DFT results

- Co-Ru-Cu compound CoRuCu₄ (P4/mmm): AM05 (remark: doubtful: it includes the strain energy of another functional's geometry) formation enthalpy 0.88 eV per atom
- AgCuHgI₄ (silver copper mercury iodide) (P222), under biaxial strain of +2% in the (001) plane: DFT (PBE) maximum distance from Ag to its first-shell neighbors 2.863 Å, strain along the (001) plane normal -2.350 %
- V₂CrTa₃C₆ (vanadium chromium tantalum carbide) (C2/m): PET-OMat-S (machine-learned potential) formation enthalpy -0.42 eV per atom
- ZnNiFe4O8 (R3m): DFT (r2SCAN) ρ_calc 5.305 g/cm3, average distance from each atom to its closest neighbor 1.955 Å, lattice constant a 5.971 Å, lattice parameter c 14.46 Å, average nearest-neighbor distance at the 4-coordinate Zn site 1.957 Å; vs observed: Zn0.5Ni0.5Fe2O4 (alloy, spinel, Fd-3m): density 5.35 g/cm³ (ceramic, 298 K, X-ray density, X-ray diffraction)
- PbGe (lead germanide) (P3̄m1): DFT (PBEsol) formation enthalpy 0.28 eV per atom
- CuAlSn₂P₄ (copper aluminum tin phosphide) (I4̄): DFT (PBE) calculated smallest valence-to-conduction band gap at the same k-point 0.747 eV
- Sc₂InAl₂N₅ (scandium indium aluminum nitride) (I4/mmm): MACE-MPA-0+D3(BJ) (machine-learned potential) (remark: without LO-TO splitting) top zone-centre optical mode 748 cm⁻¹
- elpasolite cesium lithium lanthanum chloride (Fm3̄m): DFT (PBE) GH 7.79 GPa, Hill-averaged Young's modulus 20.45 GPa, C11 25.67 GPa, C12 14.40 GPa, C44 9.68 GPa
- PdRuSi₂ (palladium ruthenium silicide) (P2₁/m), under biaxial strain of -1% in the (001) plane: DFT (PBE) maximum distance from Si to its first-shell neighbors 3.091 Å, strain along the (001) plane normal 0.820 %
- BaCoF₄ (barium cobalt fluoride) (Cmc2₁): PBE+U lattice constant a 4.197 Å, cell parameter along the b axis 14.87 Å, lattice parameter c 5.982 Å; vs observed: a = 4.21 Å (on the paper's own axes)
- WMoTe₄ (tungsten molybdenum telluride) (P6̄m2): hybrid DFT (HSE06) calculated smallest valence-to-conduction band gap at the same k-point 1.391 eV
- AlB₅N₆ (R32): PBE+D4 effective mass of electrons 0.98 m₀